TiZrBa₂O₆ [I4/mmm, no. 139] (in the Sr₂ZrTiO₆ lattice) was studied in PBEsol, where its computed minimum vertical band gap equals 2.405 eV.
Experimentally, BaSe (Fm-3m) has a smallest direct gap of 3.66 eV (NaCl type, single crystal, 2 K, direct gap at X point). rock-salt BaSe was studied in r2SCAN, where its computed minimum vertical band gap equals 2.594 eV.
SnZrPb₂O₆ [R3m, no. 160] was studied in HSE06@PBE, where its computed minimum vertical band gap equals 4.519 eV.
Y2TaPO8 [Cm] was studied in r2SCAN, where its computed minimum vertical band gap equals 3.777 eV.
In the lab, unstrained SnS2 (CdI2 type, P-3m1) shows a smallest direct gap of 2.88 eV (single crystal, forbidden direct transitions, optical absorption). Within GW (G₀W₀@PBE), 2H-SnS2 [P-3m1] (+3% biaxial strain in the (0001) plane) is found to have a computed minimum vertical band gap of 1.718 eV.
Au2ClBr [P3m1] was studied in HSE06, where its computed minimum vertical band gap equals 1.112 eV.
I-AuBr [I41/amd] (+1% biaxial strain in the (110) plane) was studied in PBEsol+D3(BJ), where its computed minimum vertical band gap equals 1.657 eV.
In experiments on Mg2SiO4 (forsterite, Pnma) at ambient pressure, the band gap is 8.4 eV (single crystal). Mg₂SiO₄ [P-3m1, no. 164] (under an applied pressure of 7.5 GPa) was studied in r2SCAN, where its computed minimum vertical band gap equals 6.022 eV.
A two-dimensional (2D) nanosheet of MoTe₂ (in-plane uniaxial ε = -1.6%, ⊥ shortest lattice translation) was studied in LDA, where its computed minimum vertical band gap equals 1.216 eV.
ordered In₀.₅Ga₀.₅Se [P-6m2, no. 187] was studied in HSE06@PBE, where its computed minimum vertical band gap equals 1.065 eV.
Experiment gives unstrained CrSi2 (P6222) a smallest direct gap of 0.67 eV (optical absorption). Within HSE06, CrSi2 [P6422] (+2.4% uniaxial strain along [0001], other dimensions held) is found to have a computed minimum vertical band gap of 1.652 eV.
In the lab, RuSi (P213) shows a band gap of 0.26 eV (electrical transport). FeSi-type RuSi [P2₁3, no. 198] was studied in HSE06 (remark: doubtful: the step to a band edge, which was taken from another method's bands, may not hold here), where its computed minimum vertical band gap equals 0.697 eV.